Calculated properties

Fe3Co2Ni (#123), +1% uniaxial strain along [001] | DFT (LDA) | atomic volume 10.6 Å^3/atom
Na2AuInP2 (#115) | DFT-PBE | ΔE_f -0.24 eV/atom
WTe3O12 (#25) | rev-vdW-DF2 | ΔE_f -1.03 eV/atom
GeSi5N8 (Pm), +3% biaxial strain in the (001) plane | PBE+D3(BJ) | electron band mass 0.50 m0
MnZn (#221) | DFT-PBE (remark: not the ground state) | density of states N(E) averaged over approximately E_F ± 0.2 eV 0.512 states/eV per atom | average v_F 3.104 10⁵ m/s | largest atomic spin magnetic moment 2.795 μB [experiment: Mn0.50Zn0.50 (alloy, β1, CsCl type, Pm-3m): ordered moment = 3.4 μB (for Mn, canted, total Mn moment, neutron diffraction)]
matlockite-type BaFCl, +0.5% uniaxial strain along [110] | DFT-PBE | mean lateral strain ε_lat -0.154 %
YFe2 (Fd-3m) | SevenNet-0 (machine-learned potential) | ΔE_f -0.14 eV/atom
LiCuZrS3 (#63), +1.5% biaxial strain in the (001) plane | DFT-PBE | lattice parameter a 3.709 angstrom | b lattice parameter 12.53 angstrom | c 9.736 angstrom | ρ 3.784 g cm⁻³ | avg. NN distance r_NN 2.425 angstrom | shortest bond length from S to its first coordination sphere 2.276 angstrom
NiTi2 (#225) | PW91 | density of states N(E) averaged over approximately E_F ± 0.2 eV 1.766 states/eV per atom | average v_F 2.153 10⁵ m/s
InP, -2.25% uniaxial strain along [110], other dimensions held | GW (G0W0 from LDA) | theoretical direct band gap 1.264 eV [experiment: InP (F-43m): band gap = 1.3 eV (p-type)]
SiGe5P8 (Pm) | DFT-r2SCAN | ρ 3.330 g cm⁻³ | avg. NN distance r_NN 2.298 angstrom | lattice parameter a 9.850 angstrom | b lattice parameter 3.750 angstrom | c 9.893 angstrom | conventional-cell β 119.3 deg
SiO2 (#46), -3.6% biaxial strain in the (001) plane, other dimensions held | Tersoff (force field) | energy relative to the unstrained structure 25.28 meV/atom | average in-plane stress (σ_xx + σ_yy)/2 (tensile > 0) -6.321 GPa
CdHgTe2 (P3m1) | DFT (LDA) | lowest optical phonon frequency at Γ (imaginary shown as negative) 22.56 cm⁻¹
Hf2S3Se (P3m1), +2.25% shear strain between [0001] and [11-20] | DFT-r2SCAN | theoretical direct band gap 1.699 eV
NaLiNb2O6 (#146), -1.6% biaxial strain in the (11-20) plane | DFT-PBE | energy relative to the unstrained structure 3.867 meV/atom | average in-plane stress (σ_xx + σ_yy)/2 (tensile > 0) -3.243 GPa
vacancy-ordered double perovskite Rb2PtBr6 | DFT-PBEsol | compression modulus 13 GPa
In3Al3N4As2 (#156) | PBE+D3(BJ) | theoretical E_gap 0.00 eV
TaNbC2 (#187) | AM05 | density of states N(E) averaged over approximately E_F ± 0.2 eV 0.421 states/eV per atom | average v_F 6.327 10⁵ m/s
Ge | DFT-PBEsol | ρ 5.277 g cm⁻³ | avg. NN distance r_NN 2.458 angstrom | lattice parameter a 5.676 angstrom | mean distance between the germanium site and the 4 closest atoms 2.458 angstrom [experiment: density = 5.35 g/cm³ (diamond cubic, given as specific gravity), a = 5.658 Å (diamond, table headed low temperature)]
ZrTa3Nb4N8 (P3m1) | MS2 | density of states N(E) averaged over approximately E_F ± 0.4 eV 0.224 states/eV per atom
CsCl-type NiAl, +1% biaxial strain in the (001) plane | MACE-MPA-0 (machine-learned potential) | atomic volume 12.1 Å^3/atom [experiment: unstrained NiAl (Pm-3m): volume = 11.96 Å³/atom (diffraction)]
Li2MgZrO4 (#119) | PET-MAD-S 1.6 (machine-learned potential) | lowest optical phonon frequency at Γ (imaginary shown as negative) -97.42 cm⁻¹
Cd3Zn3S5Se (#156), +3% uniaxial strain along [11-20] | HSE06@PBE | theoretical E_gap 2.13 eV
Ge3N4 (#220), -0.75% biaxial strain in the (111) plane | PET-OMAD-S (machine-learned potential) | atomic volume 11.2 Å^3/atom